Simulation summary

MgLaCuZn (Imm2, no. 44) | HSE06 hybrid DFT | calculated bandgap: 0.0 eV
TiCr2 (Fd-3m), +3.38% shear strain between [001] and [110] | DFT (PBEsol) | minimum optical phonon frequency ω_min at the Γ point (imaginary modes negative): 232.0 cm-1
LaGa2Al2 (Fmmm, no. 69) | BEEF-vdW | mean atomic volume: 21 Å³/atom
trigonal barium disilicide (P-3m1, no. 164) | HSE06 hybrid DFT | mean atomic volume: 25 Å³/atom [lab value: volume = 25.20 Å³/atom (diffraction)]
rock-salt HfN (Fm-3m) | r2SCAN meta-GGA | a-axis lattice constant: 4.511 Å | density ρ: 13.93 g/cm^3 | average nearest-neighbour interatomic distance: 2.256 Å | average bond length from Hf to its 6 closest atoms: 2.256 Å [lab value: a = 4.51 Å (cubic, combustion-synthesized powder), density = 13.6 g/cm³ (NaCl type)]
tetragonal bismuth oxide bromide (P4/nmm, no. 129) | PBEsol+U | minimum optical phonon frequency ω_min at the Γ point (imaginary modes negative): 66.76 cm-1
V4InGeN2 (P-6m2) | PET-OMat-S (machine-learned potential) | elastic stiffness coefficient c44: 107.0 GPa | Poisson's ratio from the Hill-averaged bulk and shear moduli: 0.256 | polycrystalline longitudinal sound velocity: 6.413 km/s | vt (polycrystal): 3.675 km/s | elastic-constant Debye temperature TD: 522.6 K
zincblende beryllium sulphide (F-43m, no. 216), -1% [110] uniaxial strain | DFT-LDA | calculated bandgap: 2.7 eV [lab value: unstrained BeS (F-43m): band gap = 5.5 eV]
ZrInAl2 (I-4m2, no. 119) | MACE-MPA-0 (machine-learned potential) (remark: without LO-TO splitting) | ω_max(Γ): 306 cm-1
RbLiBr2 (Immm, no. 71), -0.75% [100] uniaxial strain | DFT (PBEsol) | E(ε) − E(0): 0.123 meV per atom | uniaxial stress (tension positive): -0.173 GPa
Pt2S3Te (P3m1) | BEEF-vdW (remark: doubtful: it relaxed to a cell whose proportions differ from the given one's by over 8%; without LO-TO splitting) | ω_max(Γ): 310 cm-1
MgZr2Ti (P4/mmm, no. 123) | optB88-vdW (remark: without LO-TO splitting) | ω_max(Γ): 246 cm-1
Rb2RuClBr5 (I4mm, no. 107) | mBEEF (remark: doubtful: the cell isn't fully relaxed) | maximum site-projected spin moment: 1.592 Bohr magnetons
ZnCuSi (F-43m, no. 216) | SevenNet-l3i5 (machine-learned potential) (remark: without LO-TO splitting) | ω_max(Γ): 282 cm-1
RbNaAg2Se2 (P-3m1, no. 164) | DFT-LDA (remark: doubtful: it includes the strain energy of another functional's geometry) | E_f: -0.6 eV per atom
BaPtZn (P-6m2, no. 187) | HSE06 hybrid DFT | DOS near EF (about ±0.2 eV): 0.308 states/eV per atom | mean Fermi velocity ⟨vF⟩: 6.650 10⁵ m/s
Cd3BeS3Te (R3m, no. 160) | r²SCAN+rVV10 | E_f: -0.8 eV per atom
MoP (molybdenum phosphide) (Pnma, no. 62) | r2SCAN meta-GGA | DOS near EF (about ±0.2 eV): 0.472 states/eV per atom
HfZrGe (P4/nmm, no. 129) | r²SCAN+SOC (remark: doubtful: it includes the strain energy of another functional's geometry) | E_f: -0.7 eV per atom
CaAgCuSi2 (I-4m2, no. 119), at a pressure of 6 GPa | r²SCAN-L | calculated bandgap: 0.0 eV
Ba3SnS4 (Pmm2, no. 25), at a pressure of 4 GPa | r²SCAN+SOC | mean atomic volume: 28 Å³/atom
tetragonal zircon BiVO4 (I41/amd), +0.8% biaxial strain in the (001) plane | HISS | calculated bandgap: 4.3 eV
ScBr3 (scandium tribromide) (R-3, no. 148) | SCAN+rVV10 | mean atomic volume: 30 Å³/atom
WAlO4 (C2/m), +1% biaxial strain in the (010) plane, other dimensions held | WC | calculated min. direct gap: 1.112 eV
ScNbMoGa (P4mm), -0.5% biaxial strain in the (110) plane | r2SCAN meta-GGA | mean atomic volume: 17 Å³/atom
ZrV5W2 (I4/mmm) | PET-MAD-S 1.6 (machine-learned potential) | bulk modulus K: 170 GPa
FrYO2 (P6_3/mmc, no. 194) | HSE06 hybrid DFT | calculated bandgap: 4.0 eV
K2Ca2AsP (P-4m2, no. 115) | PET-OMat-S (machine-learned potential) | E_f: -0.6 eV per atom
Cs4AuI2Cl (P2/m, no. 10) | r2SCAN meta-GGA | mean atomic volume: 52 Å³/atom
ScGa2N3 (Imm2), on the lattice of ScIn2N3 | r2SCAN meta-GGA | average nearest-neighbour interatomic distance: 2.100 Å | average Ga-site bond length (4 nearest neighbors): 2.113 Å
Al2Rh (Pmmm, no. 47) | r²SCAN+D3(BJ)-ATM+SOC | DOS near EF (about ±0.2 eV): 0.275 states/eV per atom
SrCaNCl (R-3m, no. 166) | evGW@r²SCAN | calculated bandgap: 3.9 eV